DFT results

We ran SevenNet-0 (machine-learned potential) on a (110)-oriented tetragonal TiIrO4 surface (space group I41md) (4.6 Å film) and found that its surface energy γ is 0.8 J m-2.
We ran PET-MAD-S 1.6 (machine-learned potential) on VW7Mo4Pd4 (space group I4mm) and found that its polycrystalline transverse sound velocity is 2.337 km s⁻¹ and its θD from elastic constants is 313.6 K.
We ran GGA-PBEsol on tetragonal Ce2InGe2 (space group P4/mbm) and found that its density of states within about 0.4 eV of the Fermi energy is 3.276 states/eV per atom, its spin polarization near EF is 47.12 % and its maximum atom-resolved spin moment is 0.560 μB.
When Zn substituting for B in CuBS2 (space group I-42d) (1 in 10) is calculated with HSE06 hybrid DFT, the calculated largest Eg near the Fermi energy is 2.805 eV and the calculated energy gap between occupied and unoccupied states is 0.000 eV. In the lab, undoped CuBS2 (I-42d) shows a band gap of 3.61 eV (powder, UV-Vis diffuse reflectance).
When a (110)-oriented cubic Y2RuCo surface (space group Fm-3m) (7.1 Å film) is calculated with r2SCAN meta-GGA (remark: doubtful: the reference from which the result counts may be unsound), the surface energy γ is 1.4 J m-2.
We ran optB86b-vdW+U on a sheet of orthorhombic Sn3ZnO4 (space group Amm2) (3 layers) (remark: doubtful) and found that its EA is 3.0 eV.
When rhombohedral Sc3Pt4In (space group R-3m) is calculated with PET-OMat-S (machine-learned potential) (remark: without LO-TO splitting), the top zone-centre optical mode is 252 1/cm.
We ran r2SCAN+rVV10 on a neutral Fe monovacancy (site 2 of 2) in angelellite (Fe4As2O11) (space group P-1) (34-atom cell, from the pure elements) (remark: not the ground state; doubtful: it includes the strain energy of another functional's geometry) and found that its formation enthalpy is 6.0 eV.
We ran DFT-LDA on the (0001) surface of Cu3Sn (space group P63/mmc) (8.5 Å film) (remark: doubtful) and found that its E_vac − EF is 4.9 eV.
When monoclinic La2Cu2O5 (space group C2/m) is calculated with MACE-MPA-0 (machine-learned potential), the bulk elastic modulus is 114 GPa.
We ran r2SCAN+rVV10 on a (001)-oriented orthorhombic BaAu2SiSe4 surface (space group I222) (4.1 Å film) and found that its ionization energy is 5.6 eV.
We ran r2SCAN+rVV10 on cubic MgBe3Te4 (space group P-43m) and found that its hole conductivity effective mass (directional harmonic mean) is 0.348 m_e and its energy relative to the composition-weighted average of BeTe and MgTe in their F-43m forms is 67.62 meV per atom.
We ran optB88-vdW on a neutral Hg monovacancy (next to 4 Se) in trigonal ordered Hg0.25Zn0.75S0.5Se0.5 (space group P3m1) (48-atom cell) and found that its calculated largest Eg near the Fermi energy is 0.514 eV and its calculated energy gap between occupied and unoccupied states is 0.000 eV.
We ran optB88-vdW on Na substituting for Ca in 6R-CaSi2 (space group R-3m) (1 in 8) (remark: doubtful: it includes the strain energy of another functional's geometry) and found that its substitutional energy is 1.2 eV.
When tetragonal PdTeI (space group P42/mmc) is calculated with HSE12 (remark: doubtful), the density of states within about 0.4 eV of the Fermi energy is 0.186 states/eV per atom.
When tetragonal MnCo3 (space group I4/mmm) is calculated with GGA-PBEsol (remark: doubtful), the magnetic moment per atom is 0.0 μ_B/atom. As measured, Co0.75Mn0.25 (alloy, Fm-3m) has a saturation moment per atom of 0.5 μB (magnetisation).
We ran HISS+SOC on Be replacing Ir in rutile IrO2 (1 in 8) and found that its density of states within about 0.4 eV of the Fermi energy is 0.219 states/eV per atom.
We ran GGA-PBEsol on a neutral Zn monovacancy (site 1 of 2) in tetragonal ordered Hg0.2Zn0.8Te (space group I-4m2) (30-atom cell) and found that its calculated largest Eg near the Fermi energy is 0.695 eV and its calculated energy gap between occupied and unoccupied states is 0.000 eV.
When orthorhombic TaCuZn2 (space group Cmmm) is calculated with GGA-PBEsol, the atomic volume is 14 Å³/atom.
When a (100)-oriented tetragonal Zr4PtCu surface (space group I422) (10.0 Å film) is calculated with GGA-PBEsol, the density of states within about 0.2 eV of the Fermi energy is 1.145 states/eV per atom.
We ran N12 on monoclinic PtPd3P (space group C2/m) and found that its enthalpy of formation is -0.5 eV/atom.
We ran HSE06 hybrid DFT on tetragonal MoPtPdNi (space group P4mm) (remark: doubtful: it includes the strain energy of another functional's geometry) and found that its enthalpy of formation is -0.1 eV/atom.
When tetragonal LaY2Sc2 (space group P4/mbm) is calculated with PET-OMat-S (machine-learned potential), the atomic volume is 31 Å³/atom.
We ran GGA-PBEsol on a (100) film of LuZnSn2 (about 8 Å thick, with Y for the outermost Lu) and found that its density of states within about 0.2 eV of the Fermi energy is 0.600 states/eV per atom.
We ran HSE06 hybrid DFT on P replacing N in tetragonal La2ZnN2 (space group I4/mmm) (1 in 10) (remark: doubtful: it includes the strain energy of another functional's geometry) and found that its substitutional energy is 0.3 eV.
When In replacing Hg (site 3 of 3) in monoclinic Hg3SSe2 (space group Cc) (1 in 18) is calculated with SG4 (remark: doubtful: it includes the strain energy of another functional's geometry), the substitutional energy is -0.4 eV.
We ran r2SCAN meta-GGA on Ga replacing Au in monoclinic Ba4SrAu (space group P21/m) (1 in 4) (remark: doubtful) and found that its net spin magnetic moment per cell is 1.993 μB.
We ran HSE06 hybrid DFT on a neutral Mg vacancy in MgZn3Se3Te (space group Amm2) (32-atom cell) and found that its calculated largest Eg near the Fermi energy is 2.266 eV and its calculated energy gap between occupied and unoccupied states is 0.000 eV.
When a (110)-oriented cubic HfRhNiSn surface (space group F-43m) (4.5 Å film) is calculated with GGA-PBEsol, the density of states within about 0.2 eV of the Fermi energy is 0.938 states/eV per atom.
We ran HSE06 hybrid DFT on tetragonal FrLiPo (space group P4/nmm) and found that its calculated min. direct gap is 1.906 eV.
When Ga replacing Al (5-fold site) in tetragonal LaCoAl6 (space group P4/mmm) (1 in 24) is calculated with GGA-PBEsol, the density of states within about 0.4 eV of the Fermi energy is 0.389 states/eV per atom.
When a neutral Si monovacancy (next to 6 Ti) in trigonal Ti5MoC4Si2 (space group P3m1) (48-atom cell, from the pure elements) is calculated with GGA-PBEsol, the formation enthalpy is 2.6 eV.